Calculated properties

| formula | symmetry | case | functional | remark | result | experiment |
|---|---|---|---|---|---|---|
| (110) cubic Ni2AgSn surface | Fm-3m | 4.3 Å film | DFT (PBEsol) | - | work function 4.56 eV | - |
| (110) orthorhombic ordered HgS0.5Se0.5 surface | Pmc21 | 7.4 Å film | DFT-LDA | - | calculated band gap 0.58 eV | - |
| SnPtSe4 | - | neutral Pt-site vacancy in a sheet, under -2% of biaxial strain in its plane, 36-atom cell | DFT (PBEsol) | - | work function 5.47 eV | - |
| orthorhombic ordered Cs0.5K0.5Ba2AsBr2 | Imm2 | - | DFT (PBE) | - | formation energy -1.64 eV per atom | - |
| (010) monoclinic TaVO5 surface | P21/m | 9.3 Å film | r2SCAN meta-GGA | - | ionization energy 6.65 eV | - |
| orthorhombic ordered In0.5Ga0.5P | Pmn21 | neutral P antisite on the In site, under -2.25% of biaxial strain in the (001) plane, 32-atom cell, from the pure elements | WC | doubtful: it includes the strain energy of another functional's geometry | formation energy 2.13 eV | - |
| rhombohedral CoFe | R-3m | - | MACE-MPA-0 (machine-learned potential) | - | volume 11.6 Å³ per atom | CoFe (Pm-3m): volume 11.66 Å³/atom (diffraction) |
| montroydite (HgO) | Pnma | neutral Hg interstitial, 32-atom cell, Hg-rich | PET-MAD-S 1.6 (machine-learned potential) | doubtful: it includes the strain energy of another functional's geometry | formation energy 2.74 eV | - |
| Si2As3PO14 | P1 | - | MACE-MPA-0 (machine-learned potential) | - | bulk modulus 123 GPa | - |
| WSnSe4 | Imma | - | LAK | - | density of states within about 0.4 eV of the Fermi level 0.409 states/eV per atom | - |
| triclinic SrFe2P4O14 | P-1 | substitutional Mn impurity at the Fe site (site 2 of 2), 1 in 4 | DFT (PBE) | not the ground state | lattice constant a 4.901 Å; lattice constant b 7.202 Å; lattice constant c 8.065 Å; mean distance from the doped site to its 6 nearest neighbours 2.062 Å; change in volume per atom 0.062 % | - |
| HfTaSe4 | - | substitutional Cl impurity at the Se site (next to 1 Hf and 2 Ta) in a sheet, 6.25% Cl | DFT (PBE) | - | height between the outermost atoms 3.382 Å; mean distance from the doped site to its 3 nearest neighbours 2.722 Å; change in area per atom -0.295 % | - |